Computed values

compound; space group; functional; average volume per atom [Å3/atom]; expt.
BaBiPd2; Pmmn, no. 59; r2SCAN; 27.1; -
BaCr2O4; Pmmn, no. 59; r2SCAN; 13.4; volume 13.37 Å³/atom (diffraction)
Fe6Ge5; C2/m, no. 12; r2SCAN; 13.2; -
Be2ZnZr2; P4/mbm, no. 127; r2SCAN; 15.4; -